DFT results

At the r2SCAN+SOC level, Ag6CdIn (No. 123) shows an energy of formation of -0.05 eV per atom.
Experiment gives unstrained BiO2 (C2/c) a volume of 13.98 Å³/atom (diffraction). At the r2SCAN level, dibismuth tetroxide (No. 15) (biaxially strained by +3% in the (100) plane) shows a volume of 15.0 Å³ per atom.
According to HSE06, TiAgZn2 (Fm-3m) has a density of states within about 0.2 eV of the Fermi level of 0.501 states/eV per atom, a mean Fermi velocity of 4.304 10⁵ m/s, a shear modulus (Hill average) of 42.49 GPa, a Young's modulus (Hill average) of 112.9 GPa, an elastic constant C11 of 136.6 GPa and an elastic constant C12 of 96.17 GPa.
According to PBEsol+DMFT, LuNi5 (No. 191) (uniaxial [0001] strain of +3%) has a largest lasting moment of a d shell in the paramagnet of 0.186 μB, a largest instantaneous moment of a d shell of 1.034 μB and a mass enhancement of the quasiparticles of 1.792.
According to PBEsol, WV3C2N2 (P-6m2) has a density of 8.742 g/cm³, a mean distance to the nearest neighbour of 2.087 Å, a lattice constant a of 2.810 Å, a lattice constant c of 10.80 Å and a mean distance from the W site to its 6 nearest neighbours of 2.112 Å.
At the r2SCAN level, MgPb3Se2Te2 (No. 160) (biaxially strained by -1% in the (10-10) plane) shows a calculated smallest direct gap of 0.986 eV.
At the MACE-MPA-0 (machine-learned potential) level, Mg2ScPd9 (No. 166) shows a bulk modulus of 121 GPa.
At the rev-vdW-DF2 level, Sn3S2Te4 (No. 156) shows a density of states within about 0.2 eV of the Fermi level of 0.427 states/eV per atom.
At the HSE06 level, MgHg3S2Se2 (No. 42) shows a volume of 26.9 Å³ per atom.
At the PBEsol level, Cs2Na2NiPdSe4 (No. 25) shows an energy of formation of -0.73 eV per atom.
According to OFR2, Li2PdAl (No. 216) has a density of states within about 0.2 eV of the Fermi level of 0.368 states/eV per atom and a mean Fermi velocity of 8.519 10⁵ m/s.
Experimentally, unstrained CdSe (zincblende, F-43m) has a band gap of 1.7 eV (300 K). At the PBEsol level, sphalerite-type cadmium(II) selenide (uniaxial [111] strain of +1.5%) shows a calculated smallest direct gap of 0.441 eV.
At the PBEsol level, Fe2CoNi (No. 187) shows a volume of 10.7 Å³ per atom.
At the r2SCAN level, CoPtCuAl3 (No. 65) shows an energy of formation of -0.61 eV per atom.
At the SCAN level, Ba2WInO6 (No. 225) (remark: doubtful: the average over energy may be far from the value at the Fermi level itself, and can even change the other way) shows a density of states within about 0.2 eV of the Fermi level of 0.804 states/eV per atom.
At the LDA level, C10H6As4O4 (No. 69) (remark: doubtful: it includes the strain energy of another functional's geometry) shows an energy of formation of -0.17 eV per atom.